First-principles data

BaAuCu [P$\bar{6}$m2], Pt replacing Au (PtAu), substitution level 1/8 | LDA (remark: doubtful) | density of states within about 0.4 eV of the Fermi level 0.375 states/eV per atom
orthorhombic perovskite samarium scandate | PBEsol | volume 12 Å³/atom; vs measured: volume 12.70 Å³/atom (diffraction)
CdHgZnS3 [P21], (100) surface, 6.0 Å film | r2SCAN+D3(BJ) | surface energy 0.5 J/m2
Zr2TiS4Se2 [Cm] | EV93 | hole mass (harmonic mean over directions) 0.306 m_e
Pt$_{8}$Ag [P$\bar{3}$1m] | PBEsol | elastic constant C33 398.6 GPa | elastic constant C44 64.69 GPa | Poisson's ratio (Hill average) 0.372 | longitudinal speed of sound in a polycrystal 4.250 km/s | transverse speed of sound in a polycrystal 1.921 km/s | elastic Debye temperature 260.6 K
NiVO$_{4}$ [C2/m], (001)-oriented surface, d$_{slab}$ = 18.0 Å | PBEsol | net moment 0.1 μB/atom
AgCu$_{8}$ [R$\bar{3}$], (0001)-oriented surface, d$_{slab}$ = 12.5 Å | r2SCAN+SOC | work function 4.7 eV
In2HfSe3 [P21/m] | optPBE-vdW | computed gap between filled and empty levels 0.196 eV
HfZrRuCo [F$\bar{4}$3m], (110)-oriented surface, d$_{slab}$ = 4.5 Å | r2SCAN | net moment 0.1 μB/atom
Sr2MnO3Cl [P4/nmm], (100) surface, 7.7 Å film | r2SCAN+rVV10 | electron affinity 3.2 eV
BaYNO [Pca2$_{1}$], (100)-oriented surface, d$_{slab}$ = 10.7 Å | HSE06 | ionization energy 3.1 eV
W$_{3}$Mo$_{5}$ [Pmm2], Nb replacing Mo (NbMo) (site 3 of 5), substitution level 1/20 | r2SCAN+D3(BJ)-ATM+SOC (remark: doubtful: it includes the strain energy of another functional's geometry) | substitution energy -0.4 eV